Computed values

GGA-PBE gives CuPt-ordered In₀.₅Ga₀.₅Sb a relative energy E_rel (reference: P4̄m2 ordering) of 5.634 meV/atom. PBE+D3(BJ) gives NbW₃Se₅Te₃ in Cm, #8 (+3% biaxial strain in the (100) plane, other dimensions held) a mean distance to the closest neighbouring atom of 2.608 Å, a smallest first-neighbour distance of tellurium of 2.728 Å and a longest Te bond length in the first coordination shell of 2.740 Å. r²SCAN predicts that silicon dioxide in C222₁, #20 (+3% uniaxial strain along [001], other dimensions held) has a mean distance to the closest neighbouring atom of 1.610 Å, a smallest first-neighbour distance of oxygen of 1.608 Å and a longest O bond length in the first coordination shell of 1.615 Å. DFT-LDA gives tin bismuth selenide (SnBi₂Se₄) in Cccm, #66 (remark: doubtful: it includes the strain energy of another functional's geometry) a relative energy E_rel (reference: I4̄m2 ordering) of -9.036 meV/atom. RPBE gives HfTiO4 in I-4m2 (+1.5% biaxial strain in the (110) plane) (remark: doubtful) a hole eff. mass (directional harmonic avg.) of 3.096 m₀. PET-OMat-S (machine-learned potential) gives tr3-calcium disilicide (+2.4% biaxial strain in the (0001) plane) an atomic volume of 23.5 Å3/atom. When unstrained CaSi2 (P-3m1) is measured, the volume is 22.25 Å³/atom (diffraction). GGA-PBEsol gives zirconium tin nitride (Zr₃Sn₃N₈) in R3̄m, #166 a conduction-band effective mass of 0.53 m₀. GGA-PBEsol predicts that TaSbO5 in I4mm (at 2.5 GPa) has a lattice constant a of 5.270 Å, a length of lattice vector c of 9.095 Å, a mass density of 5.031 g/cm3, a mean distance to the closest neighbouring atom of 1.883 Å, a smallest first-neighbour distance of oxygen of 1.842 Å and a longest O bond length in the first coordination shell of 1.914 Å. DFT-LDA predicts that CuCo2GaO4 in C2/m (+2.4% biaxial strain in the (100) plane) has a density of electronic states g(E) within roughly 0.2 eV on either side of the Fermi level of 0.298 states/eV per atom, an energy difference ΔE with respect to the unstrained lattice of 9.780 meV/atom and an average in-plane normal stress (+ tensile, − compressive) of 6.794 GPa. r²SCAN predicts that barium strontium tantalum oxide (Ba₃SrTa₂O₉) in P6₃/mmc, #194 has a lattice constant a of 6.027 Å, a length of lattice vector c of 15.92 Å, a mass density of 6.667 g/cm3, a mean distance to the closest neighbouring atom of 2.165 Å, a smallest first-neighbour distance of barium of 2.771 Å and a longest Ba bond length in the first coordination shell of 3.035 Å. As measured, it has a = 6.079, c = 15.32 Å (diffraction). GGA-PBE predicts that ordered AlP₀.₅As₀.₅ in P4̄m2, #115 (+3.6% shear strain between [100] and [001]) has an energy difference ΔE with respect to the unstrained lattice of 4.987 meV/atom and a τ of 2.005 GPa. PET-OMAD-S (machine-learned potential) gives strontium calcium molybdenum oxide (Sr₂CaMoO₆) in I4/m, #87 an atomic volume of 13.5 Å3/atom. In the lab, Sr2CaMoO6 (P21/c) shows a volume of 13.79 Å³/atom (diffraction). DFT-LDA predicts that lanthanum nickel silicide (LaNi₂Si) in R3̄m, #166 has a calculated E_gap of 0.00 eV. GGA-PBEsol predicts that CuZr intermetallic in Pm3̄m, #221 (+1% uniaxial strain along [110]) has a density of electronic states g(E) within roughly 0.2 eV on either side of the Fermi level of 1.364 states/eV per atom, an average band velocity magnitude at E_F of 2.969 10⁵ m/s, an energy difference ΔE with respect to the unstrained lattice of 0.333 meV/atom and a σ_uniaxial (tensile > 0) of 0.634 GPa. RPBE predicts that zinc-blende CuCl in F-43m (-2% uniaxial strain along [001]) has an energy difference ΔE with respect to the unstrained lattice of 0.515 meV/atom and a σ_uniaxial (tensile > 0) of -0.324 GPa. PBE+SOC predicts that zirconium monosilicide in F4̄3m, #216 (at 12 GPa) (remark: doubtful: the average over energy may be far from the value at the Fermi level itself, and can even change the other way) has a density of electronic states g(E) within roughly 0.2 eV on either side of the Fermi level of 0.653 states/eV per atom. GGA-PBE gives Y6ScInN8 in C2/m (-1% biaxial strain in the (001) plane) a calculated smallest direct gap of 0.670 eV. GGA-PBEsol predicts that tantalum chromium carbide (Ta₅CrC₆) in C2/m, #12 has an enthalpy of formation of -0.51 eV atom⁻¹. EAM (force field) predicts that Fe₂Ni₃ intermetallic in P3̄m1, #164 has a min. optical phonon freq. at Γ (imag. as negative) of 24.87 cm^-1. PW91 predicts that GdN in Fm-3m (-4.5% biaxial strain in the (001) plane) has a net magnetic moment μ of 3.50 μB/atom. In the lab, unstrained GdN (Fm-3m) shows a saturation moment per atom of 3.3 μB (0 K). GGA-PBEsol gives beta-tin Si in I41/amd a mass density of 3.103 g/cm3, a mean distance to the closest neighbouring atom of 2.480 Å, a lattice constant a of 4.783 Å, a length of lattice vector c of 2.627 Å and an average Si-site bond length (6 nearest neighbors) of 2.529 Å. In the lab, Si (diamond type, Fd-3m) shows a density of 2.33 g/cm³. MACE-MPA-0 (machine-learned potential) gives Ba2TiSnO6 in Fm-3m an atomic volume of 13.8 Å3/atom. GGA-PBE predicts that Co2CuAg in P3m1 has a density of electronic states g(E) within roughly 0.2 eV on either side of the Fermi level of 0.586 states/eV per atom, a largest local spin magnetic moment μ_spin of 1.719 μB, a direction-averaged Drude plasma frequency of 6.255 eV, an in-plane Drude plasma frequency of 6.615 eV, a c-axis Drude plasma frequency of 5.463 eV and a product of resistivity and electron mean free path, averaged over directions of 9.038 10⁻¹⁶ Ω m². PET-MAD-S 1.6 (machine-learned potential) gives ordered Ta₀.₅Nb₀.₅Sb in Imm2, #44 a bulk modulus K of 119 GPa.